compound & symmetry & case & experiment & theory & remark & result \\
\hline
ilmenite BiNaO₃ & - & - & - & DFT-r2SCAN & - & ΔE_f -1.28 eV/atom \\
HgLi₂SiTe₄ & I4̄2m, tetragonal & - & - & r2SCAN+rVV10 & - & computed VBM–CBM gap 1.18 eV \\
In2O & P-3m1 & - & - & HSE06+D3 & - & computed VBM–CBM gap 0.00 eV \\
CaPoO3 & R3c & - & - & a calculation of effective masses (r2SCAN on HSE06's structure, without spin-orbit coupling) & - & average effective mass of holes with the r²SCAN functional 0.39 m₀; electron effective mass for density of states calculations 4.20 m₀; minimum directional electron effective mass 0.96 m₀; heaviest principal electron mass 1.14 m₀; CB to CB+1 separation ΔE at the CBM k-point 0.16 eV; m*_DOS,h 0.38 m₀ \\
Zn₂Rh₃Y & P6/mmm, hexagonal & - & - & DFT-r2SCAN & - & D_calc 8.84 g/cm3; energy relative to the most stable decomposition products 74 meV atom⁻¹; crystal binding energy relative to isolated atoms 4.43 eV/atom; density of states at the Fermi energy 0.58 per eV per atom \\
LiCa3NbN4 & I41/a & - & - & DFT-r2SCAN & - & computed Kane parameter E_p for the transition across the lowest direct bandgap 0.27 eV \\
MgPtSn & P63mc & - & - & DFT-r2SCAN & - & flat-surface solar absorptance 33 %; localized surface plasmon resonance quality factor −ε_1/ε_2 at 633 nm 0.76; 633 nm reflectivity 56 %; T_vis (daylight, 10 nm thick film) 38 %; polarised reflectance contrast ΔR at 633 nm 23 points; ω_p,mid/ω_p,max (principal values) 0.91 \\
Cs3Hg6Sn4F23 & C2/m & - & - & DFT-HSE06 & - & computed VBM–CBM gap 3.44 eV \\
AuRhTh₂ & P2₁/m, monoclinic & - & - & DFT-r2SCAN & - & α²F-weighted log-average phonon energy from r2SCAN 7.0 meV; clean-limit London penetration depth (r2SCAN) 59 nm; r2SCAN superconducting coherence length in the clean limit 1178 nm; electron–phonon coupling constant times mean square phonon energy 38 meV² \\
RbSnF3 & R3m & - & RbSnF3 (P21/c): volume 20.64 Å³/atom (296 K, diffraction) & DFT-r2SCAN & - & cell volume per atom 21.4 Å^3/atom \\
ordered In₀.₅Al₀.₅Te & R3m, rhombohedral & - & - & derived from a calculation of effective masses (r2SCAN on HSE06+D3's structure, without spin-orbit coupling) & - & e–h directional contrast at the r²SCAN level 9.2 \\
hexagonal MgCsCl₃ & P6₃/mmc, hexagonal & - & - & DFT-r2SCAN & - & cell volume per atom 28.6 Å^3/atom \\
Na3HTe & Pm-3m & - & - & DFT-r2SCAN & - & average electron effective mass 0.39 m₀ \\
Ti₂TlCsO₅ & Cm, monoclinic & - & - & DFT-r2SCAN & - & ω_max(Γ) without LO-TO splitting 867 cm-1; Raman shift of the strongest line from 120 to 400 cm⁻¹ 268 cm-1; absolute Raman efficiency of the dominant line in the 120–400 cm⁻¹ window 270.4 10⁻⁹ per cm and steradian; Raman efficiency summed over all non-longitudinal modes between 120 and 400 cm⁻¹ 663.5 10⁻⁹ per cm and steradian; peak area of the strongest Raman mode in the 120–400 cm⁻¹ region normalized to the area of the entire spectrum 22 % \\
ThLa₃ & Pm3̄m, cubic & - & - & DFT-r2SCAN & - & magnetic moment per atom 0.00 μ_B/atom \\
CdSnF6 & R-3 & - & - & DFT-HSE06 & - & computed VBM–CBM gap 6.25 eV \\
OsRhAl2 & P4/mmm & - & - & DFT-r2SCAN & - & cell volume per atom 13.3 Å^3/atom \\
Zr2AlO & P63/mmc & - & - & DFT-r2SCAN & - & ΔE_f -1.54 eV/atom \\
Zr5Si3B & P63/mcm & - & - & DFT-r2SCAN & - & D_calc 5.80 g/cm3; energy relative to the most stable decomposition products 79 meV atom⁻¹; crystal binding energy relative to isolated atoms 6.28 eV/atom; density of states at the Fermi energy 0.61 per eV per atom \\
Ba2Bi3 & Immm & - & - & r2SCAN+rVV10, from the optical spectrum & - & intraband plasma frequency 3.72 eV \\
BiTlHg & P3m1, trigonal & wavelength: 800, thickness: 10 & - & DFT-PBEsol & - & C* value in CIELAB colour space 6; flat-surface solar absorptance 24 %; T_vis (daylight, 10 nm thick film) 15 %; energy width of the hyperbolic regime 0.00 eV; polarised reflectance contrast ΔR at 800 nm 5 points \\
ordered ZrBr₁.₅Cl₁.₅ & P6̄2m, hexagonal & - & - & r2SCAN+rVV10 & - & ε_s 10.6 \\
Zn3In2O6 & R3m & - & - & DFT-r2SCAN & - & ε_s 13.5 \\
MgWP2 & P-6m2 & - & - & r2SCAN+rVV10 & - & D_calc 6.87 g/cm3; crystal binding energy relative to isolated atoms 4.79 eV/atom; density of states at the Fermi energy 0.089 per eV per atom \\
Rb₂AsCl₅ & I4mm, tetragonal & - & - & r2SCAN+rVV10 & with a line 96% as strong at 159 cm⁻¹ & Raman shift of the strongest line from 120 to 400 cm⁻¹ 186 cm-1 \\
Ti₂NdLiO₆ & Pmc2₁, orthorhombic & - & - & DFT-r2SCAN & - & high-frequency dielectric constant 5.15; min. optical phonon freq. 123 cm-1; top of the phonon spectrum at Γ with the LO–TO correction applied 871 cm-1; highest principal index of refraction 2.31; largest principal component of the Born dynamical charge on titanium 6.28 e \\
Ga₃CuBa & I4mm, tetragonal & - & - & DFT-r2SCAN & - & energy width of the hyperbolic regime 0.00 eV; C* value in CIELAB colour space 5; CIE L* 79; CIELAB a* 3; b* color value (+ yellow, − blue) 4; smallest eigenvalue of the plasma frequency tensor 4.48 eV \\
Mn₄KAs₃ & P4/mmm, tetragonal & - & - & r2SCAN+rVV10 & - & average electron effective mass 2.35 m₀ \\
Hg₆PF₉Te₄ & R3, rhombohedral & - & - & r2SCAN with independent particles and HSE06's gap, at 589 nm & - & optical birefringence at λ = 589 nm (provided ħω is below the direct bandgap) 0.015; index of refraction at λ = 589 nm (if hν is below the direct bandgap) 2.12 \\
BiPbRh₂ & P6̄m2, hexagonal & - & - & linear response in PBEsol & - & λ 0.36 \\
ZrKS₂ & R3̄m, rhombohedral & - & - & DFT-PBE & - & ΔE_f -1.53 eV/atom \\
TaBiSrBaO₆ & P2₁, monoclinic & - & - & DFT-HSE06 & - & ΔE_f -2.56 eV/atom \\